Calculated properties

Q: What does DFT-PBE give for copper?
A: The elastic stiffness c44 is 77.41 GPa.
When Cu (Fm-3m) is measured, the C44 is 75 GPa (single crystal, 300 K).

Q: What does DFT-PBEsol give for AuCu2I3 in P3m1 (+2.4% uniaxial strain along [11-20])?
A: The effective mass of electrons is 0.10 mₑ.

Task: estimate the DFT-r2SCAN result for rock-salt scandium monoarsenide in Fm-3m.
Answer: heat of formation -1.61 eV/atom
In the lab, it shows a formation enthalpy of -272.7 kJ/mol (NaCl type, 298 K).

Q: What does SevenNet-l3i5 (machine-learned potential) give for Pb2MgTeO6 in Fm-3m?
A: The heat of formation is -1.45 eV/atom.

Q: What does DFT-PBEsol give for MgCu in Pm-3m (under +0.75% shear between [001] and [110])?
A: The average DOS within approximately ±0.2 eV of the Fermi level is 0.290 states/eV per atom, the mean Fermi velocity ⟨v_F⟩ is 11.55 10⁵ m/s, the E_strain is 0.135 meV atom⁻¹ and the shear stress τ is 0.476 GPa.

Task: estimate the DFT-PBEsol result for Mg3S2Se in P3m1.
Answer: heat of formation -1.34 eV/atom

Task: estimate the DFT-PBE result for Ta2W2Ti in Cm (-2.4% [001] uniaxial strain).
Answer: volume per atom 16.9 Å^3/atom

Task: estimate the DFT-PBE result for Pt3NiGe2Si2 in Pm (+1% biaxial strain in the (100) plane).
Answer: volume per atom 15.7 Å^3/atom

Q: What does DFT (LDA) give for GaIn3Se2S2 in P3m1 ((0001)-plane biaxial strain: -4.5%, cell clamped out of plane)?
A: The computed bandgap is 1.10 eV.

Task: estimate the DFT-PBE result for GeC in R-3m.
Answer: compression modulus 149 GPa

Task: estimate the GW (G0W0@PBE) result for Nowotny–Juza MgLiAs.
Answer: computed lowest direct band-gap energy E_dir 2.534 eV

Q: What does PET-MAD-S 1.6 (machine-learned potential) give for W2GeSiO8 in C2/m?
A: The Hill shear modulus is 161.6 GPa, the E_Hill is 407.0 GPa, the ν_H is 0.259, the v_L (polycrystal) is 7.661 km s⁻¹, the speed of sound (shear waves, polycrystal) is 4.368 km s⁻¹ and the Debye temperature from elastic constants is 676.7 K.

Q: What does DFT-r2SCAN give for Ti8Al4CN3 in P2/m (remark: doubtful: the average over energy may be far from the value at the Fermi level itself, and can even change the other way)?
A: The average DOS within approximately ±0.4 eV of the Fermi level is 0.427 states/eV per atom.

Task: estimate the DFT-PBE result for AgLiF2 in R-3m (-3% [1-100] uniaxial strain, lateral dimensions fixed).
Answer: computed lowest direct band-gap energy E_dir 3.017 eV

Task: estimate the DFT-PBEsol result for Sc2GaBN4 in Pm.
Answer: volume per atom 10.3 Å^3/atom

Q: What does GFN1-xTB (tight binding) give for GaAlP2 in P-4m2 (remark: without LO-TO splitting)?
A: The highest Γ-point phonon frequency is 369 cm^-1.

Q: What does DFT-PBEsol give for a two-dimensional (2D) nanosheet of BiSb3Se3Te3 (-1.2% in-plane biaxial strain)?
A: The mean nearest-neighbor separation is 2.888 Å, the vertical height h between the lowest and highest atoms is 7.228 Å, the shortest center-to-vertex distance in the Bi coordination polyhedron is 2.858 Å and the longest Bi bond length in the first coordination shell is 3.051 Å.

Task: estimate the DFT-PBE result for Al3InN4 in P3m1.
Answer: volume per atom 11.9 Å^3/atom

Task: estimate the PET-MAD-S 1.6 (machine-learned potential) result for Zn3CdF8 in C2/m.
Answer: min. optical phonon freq. at Γ (imag. as negative) 51.38 cm^-1

Task: estimate the MACE-MPA-0 (machine-learned potential) result for Sn2MoTe6 in C2/m (remark: doubtful: it includes the strain energy of another functional's geometry).
Answer: heat of formation -0.12 eV/atom

Q: What does PBE+D3(BJ) give for Li6Se2ClI in P4/mmm?
A: The volume per atom is 21.5 Å^3/atom.

Q: What does PET-OMat-S (machine-learned potential) give for RuZrSi2 in Pmn21?
A: The compression modulus is 170 GPa.

Q: What does DFT-PBE give for NbWTa in P3m1?
A: The computed bandgap is 0.00 eV.

Task: estimate the DFT (LDA) result for PdTe2 in P-3m1.
Answer: volume per atom 23.8 Å^3/atom
Measurements on it find a volume of 23.90 Å³/atom (113 K, diffraction).